LDA gives orthorhombic Ni$_2$Ge a cell volume per atom of 11.1 Å^3/atom. r²SCAN predicts that Sc$_{12}$Ni$_6$Ge in #204 has a cell volume per atom of 18.8 Å^3/atom. r²SCAN predicts that RaB$_2$O$_4$ in #60 has a cell volume per atom of 15.1 Å^3/atom. r²SCAN predicts that Pt11GaGe24 in P2/m has a cell volume per atom of 17.9 Å^3/atom. Measurements on Fe2O(BO3) (P21/c) find a volume of 9.83 Å³/atom (diffraction). r2SCAN+U predicts that Fe2O(BO3) in P21/c has a cell volume per atom of 10.0 Å^3/atom. In the lab, SrSeO3 (P21/m) shows a volume of 15.29 Å³/atom (295 K, diffraction). HSE06 predicts that SrSeO$_3$ in #11 has a cell volume per atom of 15.5 Å^3/atom. When BaSi (Cmcm) is measured, the volume is 30.97 Å³/atom (diffraction). r²SCAN gives BaSi in #63 (NSP calculation) a cell volume per atom of 31.6 Å^3/atom. r²SCAN predicts that CaNi$_3$ZnAl in #10 has a cell volume per atom of 14.7 Å^3/atom. r2SCANh gives Cu16ZnGeB14Se32 in I-4 (no spin) a cell volume per atom of 17.4 Å^3/atom. r²SCAN predicts that BiZrO$_4$ in #2 has a cell volume per atom of 13.3 Å^3/atom. r²SCAN predicts that LiSrMgGaS$_4$ in #82 has a cell volume per atom of 21.6 Å^3/atom. When CuMn2O4 (Fd-3m) is measured, the volume is 10.25 Å³/atom (diffraction). r²SCAN predicts that CuMn$_2$O$_4$ in #74 has a cell volume per atom of 10.3 Å^3/atom. r²SCAN predicts that Rh$_7$Pt$_5$ in #12 has a cell volume per atom of 14.4 Å^3/atom. r2SCAN+U+rVV10 predicts that NiSnCl$_6$ in #163 has a cell volume per atom of 23.9 Å^3/atom. r²SCAN gives Cu$_2$GeSe$_2$S in #9 a cell volume per atom of 20.4 Å^3/atom. r²SCAN predicts that CoNiSi in Pnma (no spin) has a cell volume per atom of 10.4 Å^3/atom. r²SCAN predicts that CaY$_{15}$Si$_{16}$ in #35 has a cell volume per atom of 21.8 Å^3/atom. r2SCAN+U gives BaTi$_4$O$_6$ in #123 a cell volume per atom of 12.2 Å^3/atom. rVV10 predicts that HfTaSe in #129 has a cell volume per atom of 20.8 Å^3/atom. r2SCAN+rVV10 predicts that Mg$_4$Mo$_2$O$_9$ in #165 has a cell volume per atom of 10.4 Å^3/atom. HSE06 gives double perovskite Ba$_2$ZnUO$_6$ a cell volume per atom of 14.8 Å^3/atom. As measured, OsSe2 (Pa-3) has a volume of 17.52 Å³/atom (diffraction). r²SCAN gives OsSe2 in Pnnm a cell volume per atom of 18.6 Å^3/atom. r²SCAN predicts that Sc$_3$Zr$_2$N$_5$ in #12 has a cell volume per atom of 11.6 Å^3/atom. r²SCAN gives CrAl$_4$ in #8 a cell volume per atom of 14.8 Å^3/atom. r²SCAN predicts that Hf5Ge4 in Pnma has a cell volume per atom of 18.6 Å^3/atom. Experiment gives Cs2Cd3Te4 (Ibam) a volume of 37.08 Å³/atom (diffraction). r2SCAN+rVV10 predicts that Cs$_2$Cd$_3$Te$_4$ in #72 has a cell volume per atom of 37.9 Å^3/atom. Experiment gives ScPt3 (Pm-3m) a volume of 15.45 Å³/atom (diffraction). r2SCAN+rVV10 predicts that L12 ScPt$_3$ in #221 has a cell volume per atom of 15.6 Å^3/atom. HSEsol gives K16LuBi7Cl40 in Cm a cell volume per atom of 26.8 Å^3/atom. r²SCAN gives Li$_4$F$_3$ in #123 a cell volume per atom of 9.8 Å^3/atom. r2SCAN+rVV10 gives Bi2SnSe4 in R-3m a cell volume per atom of 28.4 Å^3/atom. In the lab, KCo2In9 (P6/mmm) shows a volume of 23.63 Å³/atom (293 K, diffraction). r2SCAN+rVV10 gives KCo2In9 in P6/mmm a cell volume per atom of 23.0 Å^3/atom. Experimentally, Cu12As4S13 (I-43m) has a volume of 18.24 Å³/atom (diffraction). r2SCAN+rVV10 predicts that Cu$_{12}$As$_4$S$_{13}$ in #217 has a cell volume per atom of 17.7 Å^3/atom.